In experiments on IF5 (C2/c) at ambient pressure, the volume is 15.91 Å³/atom (diffraction). IF5 (space group Cmc21) (at 3 GPa) was studied in PET-OMAD-S+D3(BJ) (machine-learned potential), where its volume equals 14.2 Å³ per atom.